Compound; Space group; Case; Functional; Remark; Result; measured
WNi; Cmcm; -; mBEEF; doubtful; average band velocity magnitude at E_F 3.854 10⁵ m/s; -
Mg₂AuSn; No. 123; -; vdW-DF3-opt2; -; average band velocity magnitude at E_F 10.60 10⁵ m/s; -
Nb3In; Cmmm; -; LAK; doubtful; average band velocity magnitude at E_F 4.305 10⁵ m/s; -
Y2TeS; R3m; -; WC; -; average band velocity magnitude at E_F 3.172 10⁵ m/s; -
SrCa2Cd; P4mm; -; HSEsol; doubtful; average band velocity magnitude at E_F 4.463 10⁵ m/s; -
Y₂AuIn; No. 123; -; hybrid DFT (HSE06); doubtful; average band velocity magnitude at E_F 6.776 10⁵ m/s; -
Zr₂ReRh; No. 123; -; GAM; doubtful; average band velocity magnitude at E_F 4.030 10⁵ m/s; -
BaYAu₂; No. 123; -; AM05; -; average band velocity magnitude at E_F 4.689 10⁵ m/s; -
Ca₂PtB; No. 160; -; DFT (r2SCAN); doubtful; "average band velocity magnitude at E_F 3.763 10⁵ m/s; product of resistivity and electron mean free path along the c direction 32.65 10⁻¹⁶ Ω m²"; -
Ag2InGa; P4/mmm; on the lattice of Mg2InGa; DFT (PBEsol); doubtful; average band velocity magnitude at E_F 10.07 10⁵ m/s; -
body-centered cubic V; -; under uniaxial strain of +1.5% in the [111] direction; DFT (PBEsol); -; "average band velocity magnitude at E_F 4.036 10⁵ m/s; Drude plasma energy ħω_p averaged over directions 8.404 eV; ω_p (basal plane) 8.373 eV; Drude plasma energy ħω_p along the c axis 8.465 eV; ρ_0λ averaged over transport directions 3.360 10⁻¹⁶ Ω m²; (ρλ)_ab 3.404 10⁻¹⁶ Ω m²"; unstrained V (Im-3m): plasma energy 4.9 eV (295 K, Drude fit), plasma energy 5.29 eV (from infrared Drude fit, optical), plasma energy 5.16 eV (Drude fit by eye to infrared optical constants)
PtB; No. 129; -; HSEsol; doubtful: the k-mesh, or the interpolation on it, may be too coarse; average band velocity magnitude at E_F 4.963 10⁵ m/s; -
B2 MnPd; -; ε_biax = +1.2% in the (001) plane; rev-vdW-DF2; "not the ground state; doubtful"; average band velocity magnitude at E_F 5.138 10⁵ m/s; -
AuSnAs; No. 156; -; rMS-RPBEl; doubtful; average band velocity magnitude at E_F 10.13 10⁵ m/s; -
Sc₂TeS; No. 160; -; DFT (r2SCAN); -; average band velocity magnitude at E_F 2.818 10⁵ m/s; -
Ba₂MgAu; No. 156; -; WC; doubtful; average band velocity magnitude at E_F 2.610 10⁵ m/s; -
WMo; No. 227; -; hybrid DFT (HSE06); doubtful; average band velocity magnitude at E_F 5.418 10⁵ m/s; -
SrPb₂Bi; No. 123; under biaxial strain of +1.6% in the (110) plane, other dimensions fixed; OFR2; -; "average band velocity magnitude at E_F 6.189 10⁵ m/s; strain energy 4.113 meV/atom; mean in-plane normal stress in the tension-positive convention 1.485 GPa"; -
Au2CuZn; P4/mmm; -; DFT (r2SCAN); doubtful; average band velocity magnitude at E_F 12.20 10⁵ m/s; -
Sr₂CuSi; No. 160; -; HISS; doubtful; average band velocity magnitude at E_F 4.249 10⁵ m/s; -
SrRhP; No. 187; -; DFT-LDA; doubtful; average band velocity magnitude at E_F 3.587 10⁵ m/s; -
SrPtZn; No. 187; -; vdW-DF-C09; doubtful; average band velocity magnitude at E_F 6.627 10⁵ m/s; -
AgInTe2; R-3m; -; LDA (VWN); -; average band velocity magnitude at E_F 6.889 10⁵ m/s; -
AgYSn2; P4/mmm; on the lattice of MgYSn2; r2SCAN-L; doubtful; average band velocity magnitude at E_F 6.416 10⁵ m/s; -
NiAs-type ScTe; -; -; DFT-LDA; doubtful; average band velocity magnitude at E_F 3.175 10⁵ m/s; -
MgPt₂Zn; No. 123; -; DFT (r2SCAN); doubtful; average band velocity magnitude at E_F 8.827 10⁵ m/s; -
Ti2C; P-3m1; -; DFT (PBEsol); doubtful; average band velocity magnitude at E_F 2.441 10⁵ m/s; -
AgPdZn₂; No. 123; -; rSCAN; doubtful; average band velocity magnitude at E_F 10.15 10⁵ m/s; -
HgYAuGa; No. 216; -; M11-L; doubtful; average band velocity magnitude at E_F 6.397 10⁵ m/s; -
HfTiRu₂; No. 225; -; DFT (PBEsol); doubtful; average band velocity magnitude at E_F 4.714 10⁵ m/s; -
L12 Pd₃Ag; -; ε_biax = -2.25% in the (001) plane; hybrid DFT (HSE06); doubtful; "average band velocity magnitude at E_F 3.954 10⁵ m/s; strain energy 6.438 meV/atom"; -
BaSrAu₂; No. 123; -; AM05; doubtful; average band velocity magnitude at E_F 4.638 10⁵ m/s; -